{"compound": "Fe-Co-Rh compound FeCo2Rh", "space_group": "Pmm2", "method": "LDA", "remark": "not the ground state", "electronic DOS in a window of about ±0.2 eV centered on the Fermi energy [states/eV per atom]": 1.603, "avg. Fermi velocity v_F [10⁵ m/s]": 2.063, "degree of spin polarisation around E_F [%]": 10.91, "maximum local spin moment [Bohr magnetons]": 2.153}
{"compound": "Pd3S (palladium sulfide)", "space_group": "Cmcm", "system": "-1% (010) biaxial strain", "method": "r2SCAN", "electronic DOS in a window of about ±0.2 eV centered on the Fermi energy [states/eV per atom]": 0.327, "strain energy [meV per atom]": 1.580, "average in-plane stress (tensile positive) [GPa]": -1.680}
{"compound": "carbon diselenide", "space_group": "P-3m1", "method": "LDA", "electronic DOS in a window of about ±0.2 eV centered on the Fermi energy [states/eV per atom]": 0.544, "avg. Fermi velocity v_F [10⁵ m/s]": 6.402, "energy difference ΔE with respect to the Cmce phase [meV per atom]": 454.9}
{"compound": "PbGe3C2", "space_group": "P3m1", "system": "-2.25% (11-20) biaxial strain", "method": "M06-SX", "electronic DOS in a window of about ±0.2 eV centered on the Fermi energy [states/eV per atom]": 0.076}
{"compound": "CuFe2Si (copper iron silicide)", "space_group": "Fm-3m", "method": "r2SCAN", "electronic DOS in a window of about ±0.2 eV centered on the Fermi energy [states/eV per atom]": 0.875, "avg. Fermi velocity v_F [10⁵ m/s]": 3.523, "degree of spin polarisation around E_F [%]": -63.80, "maximum local spin moment [Bohr magnetons]": 2.485}
{"compound": "Sb4AlP5", "space_group": "I-4m2", "method": "PBEsol", "electronic DOS in a window of about ±0.2 eV centered on the Fermi energy [states/eV per atom]": 0.352}
{"compound": "Ir-Pt-Ag-Al compound IrPtAg2Al4", "space_group": "P4mm", "method": "PBEsol+SOC", "electronic DOS in a window of about ±0.2 eV centered on the Fermi energy [states/eV per atom]": 0.302}
{"compound": "Mn2Co4AlSi (manganese cobalt aluminum silicide)", "space_group": "R-3m", "method": "HSE06", "electronic DOS in a window of about ±0.2 eV centered on the Fermi energy [states/eV per atom]": 0.447, "degree of spin polarisation around E_F [%]": -40.54, "maximum local spin moment [Bohr magnetons]": 3.696}
{"compound": "NaCl-type gallium telluride", "method": "rSCAN", "electronic DOS in a window of about ±0.2 eV centered on the Fermi energy [states/eV per atom]": 0.390, "avg. Fermi velocity v_F [10⁵ m/s]": 11.54}
{"compound": "NbMoB2 (niobium molybdenum boride)", "space_group": "Amm2", "method": "HSE06", "electronic DOS in a window of about ±0.2 eV centered on the Fermi energy [states/eV per atom]": 0.308, "avg. Fermi velocity v_F [10⁵ m/s]": 6.981}
{"compound": "Lu2InSi2 (lutetium indium silicide)", "space_group": "Immm", "method": "r²SCAN+SOC", "electronic DOS in a window of about ±0.2 eV centered on the Fermi energy [states/eV per atom]": 0.404}
{"compound": "Sc6ZnSe2", "space_group": "P-62m", "system": "on the lattice of Sc6ZnTe2", "method": "r2SCAN", "electronic DOS in a window of about ±0.2 eV centered on the Fermi energy [states/eV per atom]": 1.252}
{"compound": "1T-ZrTe2", "space_group": "P-3m1", "system": "+2% uniaxial strain along [11-20]", "method": "PBEsol", "electronic DOS in a window of about ±0.2 eV centered on the Fermi energy [states/eV per atom]": 0.316, "avg. Fermi velocity v_F [10⁵ m/s]": 4.212}
{"compound": "VCo3B2 (vanadium cobalt boride)", "space_group": "P6/mmm", "method": "HSE12s", "remark": "doubtful: it relaxed to a cell whose proportions differ from the given one's by over 8%", "electronic DOS in a window of about ±0.2 eV centered on the Fermi energy [states/eV per atom]": 0.464}
{"compound": "V-Fe-Pt compound V2FePt5", "space_group": "P-4m2", "method": "LDA", "remark": "doubtful", "electronic DOS in a window of about ±0.2 eV centered on the Fermi energy [states/eV per atom]": 0.950, "degree of spin polarisation around E_F [%]": -45.90, "maximum local spin moment [Bohr magnetons]": 2.260}
{"compound": "yttrium monosulfide", "space_group": "Fm-3m", "system": "in the unit cell of LaS", "experiment": "unstrained YS (Fm-3m): shear modulus 48.88 GPa (single crystal, isotropic average of ultrasonic single-crystal elastic constants), Young's modulus 125.5 GPa (single crystal, isotropic average of ultrasonic single-crystal elastic constants), C11 250 GPa, C12 20 GPa", "method": "PBEsol", "electronic DOS in a window of about ±0.2 eV centered on the Fermi energy [states/eV per atom]": 0.562, "avg. Fermi velocity v_F [10⁵ m/s]": 7.302, "shear modulus (VRH average) [GPa]": 25.00, "Hill Young's modulus E_H [GPa]": 62.27, "c11 [GPa]": 96.54, "c12 [GPa]": 12.87}
{"compound": "molybdenum diselenide", "space_group": "P21/m", "system": "-3.6% (001) biaxial strain", "method": "LDA", "electronic DOS in a window of about ±0.2 eV centered on the Fermi energy [states/eV per atom]": 0.295}
{"compound": "Mo-Pt compound MoPt4", "space_group": "I4/m", "method": "WC", "electronic DOS in a window of about ±0.2 eV centered on the Fermi energy [states/eV per atom]": 0.930}
{"compound": "Sc2Ni3MnGe4 (scandium nickel manganese germanide)", "space_group": "P-4m2", "system": "in the unit cell of Y2Ni3MnGe4", "method": "r2SCAN", "electronic DOS in a window of about ±0.2 eV centered on the Fermi energy [states/eV per atom]": 0.494, "degree of spin polarisation around E_F [%]": 0.54, "maximum local spin moment [Bohr magnetons]": 3.621}
{"compound": "BaO4 (barium oxide)", "space_group": "C2/c", "method": "PBEsol", "remark": "doubtful: the average over energy may be far from the value at the Fermi level itself, and can even change the other way", "electronic DOS in a window of about ±0.2 eV centered on the Fermi energy [states/eV per atom]": 1.202}
{"compound": "Ca-Mg compound Ca3Mg", "space_group": "Cmcm", "method": "r2SCAN", "electronic DOS in a window of about ±0.2 eV centered on the Fermi energy [states/eV per atom]": 1.065}
{"compound": "La-Pd-Ag compound La4PdAg3", "space_group": "Pmm2", "system": "+1.5% biaxial (001) strain at constant perpendicular cell length", "method": "BLYP", "electronic DOS in a window of about ±0.2 eV centered on the Fermi energy [states/eV per atom]": 1.047}
{"compound": "NpRu2Si2 (neptunium ruthenium silicide)", "space_group": "I4/mmm", "experiment": "ordered moment 1.5 μB (for Np)", "method": "r2SCAN", "electronic DOS in a window of about ±0.2 eV centered on the Fermi energy [states/eV per atom]": 0.470, "degree of spin polarisation around E_F [%]": 14.78, "maximum local spin moment [Bohr magnetons]": 3.639}
{"compound": "LiMgPdSn-type CrFeCoGe", "method": "SCAN+rVV10", "remark": "doubtful: the cells may be in different spin or electronic states, so their differences needn't come from the stated change", "electronic DOS in a window of about ±0.2 eV centered on the Fermi energy [states/eV per atom]": 0.521, "avg. Fermi velocity v_F [10⁵ m/s]": 1.886, "degree of spin polarisation around E_F [%]": 98.63, "maximum local spin moment [Bohr magnetons]": 2.118}